First-principles data

compound	space group	case	method	remark	result	experimental value
CuBS2	No. 33	-	r2SCAN meta-GGA	-	bulk modulus B_0 121 GPa	-
NaFeO2(100) surface	No. 43	-	r2SCAN meta-GGA	-	γ_surf 0.79 J m-2	-
La2MoO5	No. 62	-	r2SCAN meta-GGA	-	site magnetic moment (max.) 0.87 Bohr magnetons; volume magnetization μ_0M 0.00 T; magnetic energy difference ΔE = E_other − E_FM (lowest-energy other order) -13.1 meV per magnetic atom	-
orthorhombic BeSiN2	-	-	r2SCAN meta-GGA	-	cell volume per atom 8.3 Å3/atom	volume 8.36 Å³/atom (diffraction)
Na3Si2NH4F20	P1	-	r2SCAN meta-GGA	-	ΔH_f -2.31 eV/atom	-
Zr4CrCo3As4	No. 6	-	DFT (PBEsol)	-	density ρ 8.25 g/cm^3; decomposition energy (negative if stable) 43 meV atom⁻¹; density of states at the Fermi energy 0.50 per eV per atom	-
AuIrO4	P21/c	-	r2SCAN meta-GGA	the magnetic order is undecided	magnetic moment per atom 0.09 μ_B/atom	-
Sr2Zn2SiN4	No. 19	-	the learned potential PET-MAD, at its own relaxed structure and not DFT's	-	MLIP-relaxed volume 17.35 Å3/atom; MLIP formation energy (MLIP-relaxed structures) -0.689 eV/atom; MLIP energy above competing phases (MLIP-relaxed structures) 178 meV atom⁻¹	-
AlF3	No. 160	-	r2SCAN meta-GGA	-	high-frequency dielectric constant ε_∞ (r2SCAN) 1.80	-
zinc blende BeS	-	-	r2SCAN meta-GGA	-	cell volume per atom 14.4 Å3/atom	-
NiCoMnMo4B7N7Se2S6Cl6	No. 147	-	r2SCAN+rVV10	-	site magnetic moment (max.) 4.48 Bohr magnetons; volume magnetization μ_0M 0.00 T; magnetic energy difference ΔE = E_other − E_FM (lowest-energy other order) -3 meV per magnetic atom	-
Ti3NbP5	No. 156	-	r2SCAN+rVV10	-	decomposition energy (negative if stable) 47 meV atom⁻¹; cohesive energy of the solid 5.47 eV/atom; density of states at the Fermi energy 0.35 per eV per atom	-
Cu2MoO6	No. 60	-	r2SCAN+rVV10	-	cell volume per atom 10.0 Å3/atom	-
Ir3Cu5	P4/mmm	-	r2SCAN meta-GGA	-	cell volume per atom 12.6 Å3/atom	-
ScRuSn2	No. 129	-	r2SCAN meta-GGA	-	magnetic moment per atom 0.00 μ_B/atom	-
SrLaFeRuO6	No. 4	-	r2SCAN meta-GGA	-	magnetic moment per atom 0.00 μ_B/atom	-
Mn2AlO2F3	Pc	-	r2SCAN+U	-	cell volume per atom 11.7 Å3/atom	-
ZnFe3N4	No. 215	-	r2SCAN meta-GGA	-	magnetic moment per atom 0.00 μ_B/atom	-
BiGaO2	No. 72	-	r2SCAN+rVV10	-	density ρ 7.03 g/cm^3; decomposition energy (negative if stable) 324 meV atom⁻¹; cohesive energy of the solid 4.13 eV/atom	-
Bi2NiHfO6	Pc	-	r2SCAN+U+rVV10	-	cell volume per atom 13.1 Å3/atom	-
Mn3Al5	I4/mmm	(112) surface	r2SCAN meta-GGA	-	work function φ 4.19 eV	-
Cu3Mg2AlO8	No. 212	-	r2SCAN+U	-	ΔH_f -1.78 eV/atom	-
FeSnSe3	No. 66	-	r2SCAN+rVV10	-	cell volume per atom 24.9 Å3/atom	-
Cs2Sn2Se3	No. 198	-	rev-vdW-DF2	with spin-orbit coupling	decomposition energy (negative if stable) 41 meV atom⁻¹	-